LDA gives NaZnCO3F (space group P-6m2, hexagonal) (pressurized to 6 GPa) (remark: doubtful) a hole effective mass mh* harmonically averaged over directions of 2.490 m_0.
PBE predicts that InGaNSb (space group R3m, rhombohedral) ((10-10) in-plane biaxial strain of +2.4%) (remark: doubtful) has a Fermi-surface average of vF of 4.607 10⁵ m/s and a strain-induced change in total energy of 6.275 meV per atom.
PBEsol predicts that In2AlGaO6 (space group R3, rhombohedral) ((0001) in-plane biaxial strain of -2%) has a strain-induced change in total energy of 12.17 meV per atom and a ⟨σ∥⟩ (tension positive) of -9.000 GPa.
PBE gives Cu3CdGe4O8 (space group Pm, monoclinic) a V/N of 17.2 A^3/atom.
HSE06@PBE predicts that cubic strontium zirconate (space group Pm-3m, cubic) has a calculated min. direct gap of 5.561 eV.
PBE predicts that rutile manganese dioxide (pressurized to 5 GPa) has a largest local magnetic moment (spin contribution) of 2.695 Bohr magnetons. In experiments on MnO2 (P42/mnm) at ambient pressure, the ordered moment is 2.34 μB (for Mn).
PBEsol predicts that Li2TaNbO6 (space group R-3) (-1.5% biaxial strain in the (0001) plane) has an a-axis lattice constant of 5.089 angstrom, a c of 13.88 angstrom, a density ρ of 6.142 g/cc, an average distance from each atom to its closest neighbor of 1.960 angstrom, a shortest Li–neighbor distance in the first coordination shell of 1.955 angstrom and a first-shell Li bond distance (max.) of 1.955 angstrom.
PBEsol predicts that pyrochlore Lu2Zr2O7 (space group Fd-3m, cubic) has a CBM effective mass of 0.55 m_0.
PBEsol predicts that Ti2N2O (space group Cmc21, orthorhombic) (+1.5% [100] uniaxial strain) has a first-shell O bond distance (max.) of 1.817 angstrom and a mean transverse strain ε_trans of -0.667 %.
r2SCAN predicts that hexagonal Mg2Ni has a mean density of states in a window of roughly ±0.4 eV centred on EF of 0.470 states/eV per atom.
PBEsol predicts that ordered In0.6Ga0.4N (space group C2/m, monoclinic) (remark: doubtful: the gap is so narrow that the bands may be inverted) has a hole effective mass mh* harmonically averaged over directions of 0.565 m_0.
PBEsol gives rock-salt yttrium monosulfide (space group Fm-3m, cubic) a mean density of states in a window of roughly ±0.2 eV centred on EF of 0.442 states/eV per atom, a Fermi-surface average of vF of 8.966 10⁵ m/s, a modulus of rigidity (Hill average) of 48.04 GPa, a Young's modulus E in the Hill approximation of 125.0 GPa, an elastic stiffness constant C11 of 259.6 GPa and an elastic stiffness constant C12 of 27.45 GPa. In the lab, YS (Fm-3m) shows a shear modulus of 48.88 GPa (NaCl type, polycrystal), a Young's modulus of 125.5 GPa (single crystal, isotropic average of ultrasonic single-crystal elastic constants), a C11 of 250 GPa and a C12 of 20 GPa.
PBEsol gives LuBiIn2O6 (space group P-3m1, trigonal) a formation enthalpy of -2.00 eV per atom.
PBE+rVV10L gives Sr2HfGeO6 (space group Fm-3m, cubic) a calculated bandgap energy of 4.57 eV.
PBEsol predicts that ordered GeS0.5Te0.5 (space group Cm, monoclinic) (-2.4% [100] uniaxial strain) (remark: doubtful: the gap is so narrow that the bands may be inverted) has a CBM effective mass of 0.13 m_0.
mBJ predicts that Hg2Zn6S7Se (space group P3m1, trigonal) ((11-20) in-plane biaxial strain of -1%) has a calculated min. direct gap of 1.984 eV.